{"formula": "delta-MgB2H8", "xc": "PBEsol", "heat of formation [eV/atom]": -0.20}
{"formula": "GeSi2O6", "sg": "No. 5", "case": "neutral antisite Si on the Ge sublattice, 36-site supercell, all Δμ = 0 relative to the elemental phases", "xc": "WC", "remark": "doubtful: it includes the strain energy of another functional's geometry", "ΔE_f [eV]": -3.72}
{"formula": "rock-salt sodium iodide(110)", "case": "6.8 Å thick", "xc": "PET-OMat-S (machine-learned potential)", "surface energy σ [J m⁻²]": 0.20}
{"formula": "cadmium iron bromide CdFeBr4", "sg": "No. 12", "case": "2D sheet, 2L", "xc": "LDA", "calculated band gap [eV]": 0.00}
{"formula": "La2Mn3AuSi4", "sg": "C222", "case": "Zn substituting for Mn (site 3 of 3), 1 in 9", "xc": "MACE-MPA-0 (machine-learned potential)", "ΔE_sub [eV]": 0.25}
{"formula": "palladium nickel silicide PdNiSi2", "sg": "No. 31", "case": "(100) surface plane, 10.2 Å thick", "xc": "PET-OMat-S (machine-learned potential)", "surface energy σ [J m⁻²]": 1.35}
{"formula": "TiSi2 (titanium disilicide)", "case": "(001)-oriented film, ca. 11 Å thick, outermost titanium exchanged for tantalum", "xc": "r2SCAN", "work function φ [eV]": 4.19}
{"formula": "intermetallic Pd3Zn(0001)", "sg": "No. 194", "case": "9.0 Å thick", "xc": "LDA", "calculated band gap [eV]": 0.00}
{"formula": "SnGe2SiO8", "sg": "No. 5", "case": "substitutional Bi impurity at the Ge site, on 1 of 4 sublattice sites", "xc": "HSE06@PBE", "calculated largest spacing between adjacent energy levels near the Fermi level [eV]": 1.699, "calculated HOMO-LUMO gap [eV]": 1.306, "net magnetic moment of the simulation cell (spin only) [Bohr magnetons]": 1, "maximum spin magnetic moment on a single atom [Bohr magnetons]": 0.179}
{"formula": "calcium manganese silicide CaMnSi", "sg": "No. 129", "xc": "r2SCAN+rVV10", "DOS near E_F (about ±0.2 eV) [states/eV per atom]": 0.648, "degree of spin polarisation around E_F [%]": -47.00, "maximum spin magnetic moment on a single atom [Bohr magnetons]": 2.493, "measured": "ordered moment 2.84 μB (powder, for Mn, neutron diffraction)"}
{"formula": "zirconium titanium nitride Zr2Ti3N5", "sg": "No. 166", "case": "substitutional Ta impurity at the Zr site, on 1 of 8 sublattice sites", "xc": "PET-MAD-S 1.6 (machine-learned potential)", "ΔE_sub [eV]": 1.72}
{"formula": "BiSbS3", "sg": "No. 8", "case": "2D sheet, 1 ML", "xc": "HSE06@PBE", "remark": "doubtful", "ionisation energy [eV]": 6.42}
{"formula": "In2SeS", "sg": "P63mc", "case": "sheet, 3 layers", "xc": "HSE06@PBE", "calculated direct gap E_g,dir [eV]": 1.630}
{"formula": "RuPtGeSi(100)", "sg": "No. 4", "case": "9.6 Å thick", "xc": "LAK", "work function φ [eV]": 4.48}
{"formula": "MgZnO2", "sg": "Pmc21", "case": "(010) surface, 16.8 Å film", "xc": "HSE06@PBE", "calculated band gap [eV]": 3.45, "measured": "MgZnO2 (alloy, P63mc): band gap 4.5 eV (film)"}
{"formula": "vanadium hafnium tantalum selenide VHfTaSe6", "sg": "No. 146", "case": "2D sheet, 1 ML", "xc": "PBE+D3(BJ)", "degree of spin polarisation around E_F [%]": 42.54}
{"formula": "lead hafnium zirconium oxide Pb2HfZrO6", "sg": "No. 160", "case": "neutral antisite Hf on the Pb sublattice (site 1 of 2), 30 atoms per supercell", "xc": "PBEsol", "average outward displacement of the defect's nearest neighbors [Å]": -0.082, "largest displacement of a host atom [Å]": 0.173}
{"formula": "Ge3Si", "sg": "No. 12", "case": "neutral antisite Si on the Ge sublattice (site 2 of 2), +0.8% biaxial strain in the (100) plane (cubic {111}), 32-atom supercell, Si-rich conditions", "xc": "vdW-DF-cx", "remark": "doubtful: it includes the strain energy of another functional's geometry", "ΔE_f [eV]": 0.05}
{"formula": "Al2NP", "sg": "P3m1", "case": "(11-20) surface, 6.9 Å film", "xc": "PBE", "calculated direct gap E_g,dir [eV]": 1.545}
{"formula": "monoclinic zirconium oxide(001)", "case": "5.2 Å thick", "xc": "PBE", "ionisation energy [eV]": 7.08}
{"formula": "intermetallic Ir3Rh(010)", "sg": "No. 12", "case": "8.1 Å thick", "xc": "PBE", "DOS near E_F (about ±0.2 eV) [states/eV per atom]": 1.308}
{"formula": "tantalum vanadium sulfide TaVS5", "sg": "No. 25", "xc": "r2SCAN+D3(BJ)", "cell volume per atom [Å3/atom]": 24.3}
{"formula": "Sr2H2ClBr", "sg": "No. 99", "case": "neutral H vacancy, 24-site supercell, all Δμ = 0 relative to the elemental phases", "xc": "PET-OMat-S (machine-learned potential)", "ΔE_f [eV]": 1.52}
{"formula": "Sn4Si3GeO16", "sg": "No. 25", "xc": "PBE", "conduction-band effective mass [m₀]": 0.24}